## SbAsTe3 (space group C2/m)
G₀W₀@r²SCAN (with r²SCAN's spin-orbit coupling added) results
calculated spin-orbit-corrected G0W0 minimum direct gap: 0.41 eV
smallest vertical gap minus band gap by single-shot GW including spin-orbit effects: 0.10 eV

## WSn2 (space group Fddd)
r²SCAN results
incompressibility: 137 GPa

## orthorhombic Y-Zn-Ga compound Y4ZnGa3 (space group Imm2, No. 44)
r²SCAN results
D_calc: 5.49 g/cm3
energy relative to the most stable decomposition products: 13 meV/atom
density of states at the Fermi energy: 0.57 per eV per atom

## monoclinic barium cerium indium oxide Ba4Ce2In2O11(111) surface (space group Pm, No. 6)
r²SCAN results
remark: may be polar
specific surface energy: 0.9 J/m2

## rhombohedral thorium carbide Th2C (space group R-3m, No. 166)
Ziman's formula (on r²SCAN's electron-phonon coupling, with PBEsol's spin-orbit correction) results
r2SCAN phonon-limited temperature coefficient of resistivity α at room temperature with any correction for spin-orbit coupling: 0.366 % per K

## orthorhombic Ti-Nb-Sn compound Ti2NbSn(110) surface (space group Cmcm, No. 63)
r²SCAN results
specific surface energy: 1.6 J/m2

## Sc2OsZn (space group Fm-3m)
r²SCAN results
signed spin polarisation of the current (majority +, minority −): 0.00 %
smallest principal plasma frequency: 4.55 eV
ħω_p (largest principal component): 4.55 eV
resistivity–MFP product: 13.4 10⁻¹⁶ Ω m²
ρ0λ along the optimal transport axis: 13.4 10⁻¹⁶ Ω m²
ρλ along the worst axis: 13.4 10⁻¹⁶ Ω m²

## Ba5SrO6 (space group C2/m)
HSE06 results
calculated VBM–CBM gap: 3.5 eV

## ZrGe2O6 (space group P-31m)
r²SCAN+rVV10 results
lattice thermal conductivity along the a axis at room temperature from the Boltzmann transport equation with r2SCAN: 19.15 W m⁻¹ K⁻¹
κph(300 K) parallel to b from the Peierls–Boltzmann equation at the r²SCAN level: 19.15 W m⁻¹ K⁻¹
lattice contribution to the c-axis thermal conductivity at room temperature from Boltzmann transport theory at the r2SCAN level: 17.27 W m⁻¹ K⁻¹
phonon mean-free-path at a normalised accumulated thermal conductivity of 0.5 at room temperature (Peierls–Boltzmann equation, r²SCAN): 57.6 nm
mean κ_lat at room temperature with no phonon–isotope scattering (r2SCAN phonon BTE): 19.02 W m⁻¹ K⁻¹
four-phonon scattering fraction for heat-carrying modes at room temperature from the Boltzmann transport equation with r2SCAN: 2.2 %

## AgAlTe2 (space group I-42d)
DD-r²SCANH with spin-orbit coupling results
calculated VBM–CBM gap: 2.2 eV
experiment: band gap 2.27 eV (300 K, room-temperature measurement quoted from Tell et al.)

## tetragonal strontium tantalum oxide Sr3Ta2O8 (space group I41/a, No. 88)
r²SCAN results
low-frequency dielectric constant: 16

## orthorhombic La-Co-In compound La5CoIn2 (space group Pbam, No. 55)
r²SCAN results
maximum local magnetic moment: 0.44 Bohr magnetons
volume magnetization μ0M: 0.00 T
modulus of the electron spin polarization P(EF): 0.00 %
energy advantage of parallel spin alignment over the best alternative arrangement: -5 meV per magnetic atom

## trigonal Bi3TeSe2(0001) surface (space group P-3m1, No. 164)
r²SCAN+rVV10 results
work function Φ: 4.5 eV

## AlSiP3 (space group Pnma), (001) surface
r²SCAN results
valence band maximum below the vacuum level: 5.3 eV

## tetragonal gallium selenide Ga2Se3 (space group I41md, No. 109)
r²SCANh results
calculated VBM–CBM gap: 2.9 eV
experiment: Ga2Se3 (β, Cc): band gap 2.04 eV (77 K, indirect, electroabsorption)

## wurtzite InP (space group P63mc, No. 186)
r²SCAN+rVV10 results
incompressibility: 70 GPa
experiment: InP (F-43m): bulk modulus 72.9 GPa

## rhombohedral silver gold sulfide Ag3AuS2 (space group R-3m, No. 166)
HSE06 results
calculated VBM–CBM gap: 2.7 eV

## orthorhombic LaTaO4
perturbation theory (r²SCAN) results
AMSET input high-frequency relative permittivity: 4.7

## Zr4Cu2In5 (space group P2/m), (001) surface
r²SCAN results
specific surface energy: 1.3 J/m2

## α-V2O5 (space group Pmmn)
r²SCAN+U results
incompressibility: 64 GPa
experiment: bulk modulus 50 GPa

## tetragonal Fe-Co compound Fe13Co3 (space group P4/mmm, No. 123)
r²SCAN results
E_form: -0.1 eV/atom

## trigonal indium gallium oxide In2Ga4O9 (space group P-3c1, No. 165)
r²SCAN+rVV10 results
average volume per atom: 11 Å³/atom

## triclinic BaY2(TeO3)4 (space group P-1, No. 2)
r²SCANh results
calculated VBM–CBM gap: 4.8 eV

## CaMgSiO4 olivine
r²SCAN results
D_calc: 3.07 g/cm3
energy relative to the most stable decomposition products: -14 meV/atom
cohesive energy per atom: 6.04 eV/atom
experiment: density 3.05 g/cm³ (monticellite)